First-principles data

compound	space group	case	functional	remark	result	experiment
W2Mo5	-	(001)-oriented film, about 10 Å thick ({411} on the underlying cubic axes)	DFT-r2SCAN	-	density of states within about 0.2 eV of the Fermi level 0.821 states/eV per atom	-
RuFe2Ni (110)	P4/mmm, #123	6.3 Å film	DFT-PBE	-	density of states within about 0.2 eV of the Fermi level 1.584 states/eV per atom; spin polarisation near the Fermi level -10.63 %; largest spin moment on one atom 2.970 μB	-
CoNi	R-3m	-	optB88-vdW	-	density of states within about 0.2 eV of the Fermi level 1.137 states/eV per atom; mean Fermi velocity 3.304 10⁵ m/s; spin polarisation near the Fermi level -72.42 %; largest spin moment on one atom 1.584 μB	CoNi (Fm-3m): ordered moment 1.8 μB (for Co, neutron diffraction)
1T-NiTe2 (10-10)	P-3m1, #164	13.3 Å film	DFT-PBE	-	density of states within about 0.2 eV of the Fermi level 0.559 states/eV per atom	-
Hf3Sb (0001)	P6_3/mmc, #194	10.3 Å film	PBE+rVV10L	-	density of states within about 0.2 eV of the Fermi level 0.758 states/eV per atom	-
IrPtSi2 (010)	Pmc2_1, #26	6.1 Å film	DFT-PBE	-	density of states within about 0.2 eV of the Fermi level 0.436 states/eV per atom	-
MoCoSi (110)	F-43m, #216	9.8 Å film	DFT-PBEsol	doubtful	density of states within about 0.2 eV of the Fermi level 0.622 states/eV per atom	-
VOBr	Pmmn, #59	atomically thin sheet, 1 layer	DFT (LDA)	-	density of states within about 0.2 eV of the Fermi level 0.862 states/eV per atom; spin polarisation near the Fermi level 100 %; largest spin moment on one atom 1.923 μB	-
PdAu	-	(11-20)-oriented film, about 7 Å thick ({110} on the underlying cubic axes)	DFT-PBE	doubtful	density of states within about 0.2 eV of the Fermi level 0.768 states/eV per atom	-
HfNbCN	R3m	(11-20) surface, 4.7 Å film	DFT (LDA)	doubtful	density of states within about 0.2 eV of the Fermi level 0.437 states/eV per atom	-
B1 HfC (001)	-	11.4 Å film	DFT-PBEsol	-	density of states within about 0.2 eV of the Fermi level 0.147 states/eV per atom	-
PdNiSi2 (001)	P2_1/m, #11	17.8 Å film	DFT-r2SCAN	-	density of states within about 0.2 eV of the Fermi level 0.347 states/eV per atom	-
WPb2	P6222	-	DFT-PBEsol	-	density of states within about 0.2 eV of the Fermi level 0.621 states/eV per atom	-
Si3GeSn2	P3m1, #156	-	WC	-	density of states within about 0.2 eV of the Fermi level 0.230 states/eV per atom	-
Ni2CuSn (100)	Ama2, #40	8.6 Å film	DFT-PBE	-	density of states within about 0.2 eV of the Fermi level 0.708 states/eV per atom	-
TiNbSi4 (010)	Amm2, #38	3.5 Å film	DFT-PBEsol	-	density of states within about 0.2 eV of the Fermi level 0.973 states/eV per atom	-
CuAu-I-type PtMn	-	-	DFT (LDA)	not the ground state	density of states within about 0.2 eV of the Fermi level 0.625 states/eV per atom; mean Fermi velocity 4.611 10⁵ m/s; spin polarisation near the Fermi level -28.34 %; largest spin moment on one atom 3.711 μB	ordered moment 4.3 μB (powder, for Mn, 295 K, neutron diffraction)
TaWMo	-	(010)-oriented film, about 14 Å thick (on the ordered crystal's own axes), with Ru for the outermost Mo	AM05	-	density of states within about 0.2 eV of the Fermi level 0.648 states/eV per atom	-
CoPd	-	(11-20)-oriented film, about 8 Å thick	AM05	-	density of states within about 0.2 eV of the Fermi level 1.175 states/eV per atom; spin polarisation near the Fermi level -85.53 %; largest spin moment on one atom 2.037 μB	-
HfZrTiN3 (010)	Imm2, #44	4.4 Å film	DFT-PBEsol	-	density of states within about 0.2 eV of the Fermi level 0.490 states/eV per atom	-
PdAg2 (100)	C2/m, #12	8.5 Å film	DFT-PBEsol	doubtful	density of states within about 0.2 eV of the Fermi level 0.304 states/eV per atom	-
PtNiSi2	-	(010)-oriented film, about 11 Å thick (on the ordered crystal's own axes), with Ge for the outermost Si	DFT (LDA)	-	density of states within about 0.2 eV of the Fermi level 0.390 states/eV per atom	-
PtNiGe2	-	(010)-oriented film, about 11 Å thick (on the ordered crystal's own axes), with Si for the outermost Ge	r2SCAN+SOC	-	density of states within about 0.2 eV of the Fermi level 0.356 states/eV per atom	-
Pd2InAs	Pmn2_1, #31	-	DFT (LDA)	-	density of states within about 0.2 eV of the Fermi level 0.277 states/eV per atom	-